HISS predicts that substitutional Ga on the In site (site 2 of 2) in KInCl3 (No. 148) (1 out of 8) has a computed widest gap near the Fermi level of 3.604 eV and a computed gap between filled and empty levels of 3.604 eV.
DD-RSH-CAM gives delafossite CuScO2 (No. 166) a computed band gap of 4.68 eV. In the lab, CuScO2 (R-3m) shows an optical gap of 3.88 eV (3-layer polytype, powder, UV-vis absorption spectra).
r2SCAN gives substitutional Pt on the Ag site (next to 12 Ag) in Ag2Al (No. 129) (1 out of 16) (remark: doubtful) a density of states within about 0.4 eV of the Fermi level of 0.356 states/eV per atom.
r2SCAN gives a neutral Ba interstitial in Ba3CaTe4 (P2/c) (32-atom cell, from the pure elements) a formation energy of 1.70 eV.
r2SCAN gives a neutral Rh vacancy in YRh4NiGa2 (No. 123) (32-atom simulation cell, with respect to the elemental phases) a formation energy of 1.25 eV.
PBEsol gives Sr2CdPAs (No. 36) a formation energy of -0.96 eV/atom.
rMS-RPBEl gives an ultrathin sheet of CoSe (No. 166) (4-layer) a density of states within about 0.2 eV of the Fermi level of 0.888 states/eV per atom.
BEEF-vdW gives substitutional Cd on the In site (8-fold site) in La3Zn8In3 (No. 12) (1 out of 6) (remark: doubtful: it includes the strain energy of another functional's geometry) a substitution energy of 0.10 eV.
HSEsol+SOC gives BaSI (No. 12) a computed band gap of 2.48 eV.
r2SCAN+D3(BJ)-ATM gives a (100)-oriented surface of Hg2ZnSTe2 (No. 119) (4.3 Å slab) an ionization potential of 5.26 eV.
r2SCAN gives Ni2Cu3Al5 (No. 8) a density of states within about 0.4 eV of the Fermi level of 0.280 states/eV per atom.
r2SCAN predicts that substitutional I on the S site in Sc4InS2 (No. 11) (1 out of 8) has a lattice constant a of 3.720 Å, a lattice constant b of 12.76 Å, a lattice constant c of 6.529 Å, a mean distance from the doped site to its 6 nearest neighbours of 2.825 Å and a change in volume per atom of 3.078 %.